C6Cl2N2S4 in P21/c, -1.2% biaxial strain in the (001) plane by HSE06+D3 → volume 17.5 Å³/atom; vs experiment: unstrained C6Cl2N2S4 (P21/c): volume = 16.90 Å³/atom (293 K, diffraction)
orthorhombic GeS in Pnma by LDA (VWN) → computed smallest direct gap 0.993 eV; vs experiment: smallest direct gap = 1.7 eV (single crystal, 20 K, photoreflectance)
trigonal NbWCo10 in P312, P = 1.5 GPa by TM → computed band gap 0.00 eV
rhombohedral Hf2V3Os in R-3m by MACE-MPA-0 (machine-learned potential) → lowest optical phonon at the zone centre (negative if imaginary) 81.91 cm⁻¹